According to r²SCAN, Al2CoV in P4/mmm has a volume of 12.7 Å³/atom.
According to r²SCAN, CuH6RaRh in Pbcm has a volume of 11.5 Å³/atom.
According to r2SCAN+U+rVV10, Bi2CoO6Sn in P21/c has a volume of 12.7 Å³/atom.
According to r2SCAN+U, Cr3CsO8 in P-3m1 has a volume of 17.1 Å³/atom. In experiments on Cr3CsO8 (Pnma), the volume is 15.12 Å³/atom (diffraction).
According to r2SCAN+U, CaIn2NiO5 in Pbam has a volume of 12.0 Å³/atom.
According to r2SCAN+U, Ra3Fe4O9 in Im-3 has a volume of 18.8 Å³/atom.
According to r²SCAN, Co6Ir in C2/c has a volume of 11.3 Å³/atom.
At the r²SCAN level, AgAlS4Zr in Imma shows a volume of 20.7 Å³/atom.
According to r2SCAN+rVV10, In2SnO2 in P-3 has a volume of 17.7 Å³/atom.
At the r²SCAN level, RbK5Si6B18 in Cm shows a volume of 13.1 Å³/atom.
At the r2SCAN+rVV10 level, Cu(OH)Br in Pbca shows a volume of 14.7 Å³/atom.
At the r2SCAN+rVV10 level, Bi4NiScZn3 in Pm shows a volume of 23.3 Å³/atom.